Computed values

Calculations on magnesium cobalt diphosphate (C2, monoclinic) with r2SCAN+U yield a max. atomic-sphere spin moment m$_s$ of 2.64 μB. Calculations on V$_3$Sn (Pm$\bar{3}$n, cubic) with r²SCAN yield a max. atomic-sphere spin moment m$_s$ of 1.51 μB. With r²SCAN, we obtain for PuWB$_4$ (Pbam, orthorhombic) a max. atomic-sphere spin moment m$_s$ of 4.35 μB and a min E(other magnetic orders) − min E(altermagnetic orders) of -47 meV per magnetic atom. With r2SCAN+U, we obtain for Sr2TiMoO6 (C2/m, no. 12) a max. atomic-sphere spin moment m$_s$ of 1.02 μB. Calculations on Ba$_4$TiRu$_3$O$_{12}$ (R$\bar{3}$m, rhombohedral) with r²SCAN yield a max. atomic-sphere spin moment m$_s$ of 1.08 μB. Calculations on KAgZnCl5 (C2/c) with r2SCAN+rVV10 yield a max. atomic-sphere spin moment m$_s$ of 0.22 μB, a mean spin-splitting energy over the uppermost 1 eV of the occupied bands of 0.020 eV, a splitting between spin-up and spin-down bands averaged over the bottom 1 eV of empty states of 0.015 eV and a min E(other magnetic orders) − min E(altermagnetic orders) of 0.3 meV per magnetic atom. Calculations on Cu2NiSe2 (Ibam) with r²SCAN yield a max. atomic-sphere spin moment m$_s$ of 0.61 μB. With r²SCAN, we obtain for europium (Cmme, orthorhombic) a max. atomic-sphere spin moment m$_s$ of 7.28 μB. Measurements on Eu (bcc, Im-3m) find an ordered moment of 5.9 μB (for Eu, neutron diffraction). Calculations on UHSe2 (R3m) with r2SCAN+rVV10 yield a max. atomic-sphere spin moment m$_s$ of 0.99 μB. Calculations on Ti$_2$VS$_4$ (C2/m, monoclinic) with r²SCAN yield a max. atomic-sphere spin moment m$_s$ of 1.99 μB. Calculations on TlCe2CuS4 (Cmcm) with r²SCAN yield a max. atomic-sphere spin moment m$_s$ of 1.00 μB and a min E(other magnetic orders) − min E(altermagnetic orders) of -0.5 meV per magnetic atom. Calculations on CuZn2F8 (P-1) with r2SCAN+rVV10 yield a max. atomic-sphere spin moment m$_s$ of 0.57 μB. Calculations on Ba$_2$MnSi$_2$O$_7$ (C2/c, monoclinic) with r2SCAN+U yield a max. atomic-sphere spin moment m$_s$ of 4.05 μB. Experiment gives Ba2MnSi2O7 (P-421m) an ordered moment of 4.1 μB (powder, for Mn, neutron diffraction at 0.53 TN). Calculations on Ti$_4$CuAl$_3$ (Pmma, orthorhombic) with r²SCAN yield a max. atomic-sphere spin moment m$_s$ of 0.74 μB and a min E(other magnetic orders) − min E(altermagnetic orders) of -19 meV per magnetic atom. With r2SCAN+U, we obtain for Sr$_3$BiMn$_2$Ti$_2$O$_{12}$ (C2/m, monoclinic) a max. atomic-sphere spin moment m$_s$ of 2.95 μB. With r²SCAN, we obtain for Mg$_3$MnN$_3$ (P6$_3$/mmc, hexagonal) a max. atomic-sphere spin moment m$_s$ of 1.59 μB. Calculations on Ba$_2$CoF$_6$ (I4/mmm, tetragonal) with r2SCAN+U yield a max. atomic-sphere spin moment m$_s$ of 2.59 μB. With r²SCAN, we obtain for MnRh$_6$Zn$_5$ (Cmmm, orthorhombic) a max. atomic-sphere spin moment m$_s$ of 3.62 μB. Calculations on Zr$_2$FeIr (P4/mmm, tetragonal) with r²SCAN yield a max. atomic-sphere spin moment m$_s$ of 1.90 μB. With r2SCAN+rVV10, we obtain for CaCrC (P4/nmm, tetragonal) a max. atomic-sphere spin moment m$_s$ of 0.99 μB. Calculations on YMn6Si6 (P6/mmm, no. 191) with r²SCAN yield a max. atomic-sphere spin moment m$_s$ of 2.25 μB and a min E(other magnetic orders) − min E(altermagnetic orders) of -184 meV per magnetic atom. With r²SCAN, we obtain for Cr$_2$Ru$_2$N (R$\bar{3}$m, rhombohedral) a max. atomic-sphere spin moment m$_s$ of 1.51 μB. With r2SCAN+rVV10, we obtain for Co$_2$VTe$_6$ (C2/m, monoclinic) a max. atomic-sphere spin moment m$_s$ of 1.43 μB. Calculations on Rb$_2$NaCoF$_6$ (Immm, orthorhombic) with r2SCAN+U yield a max. atomic-sphere spin moment m$_s$ of 3.16 μB.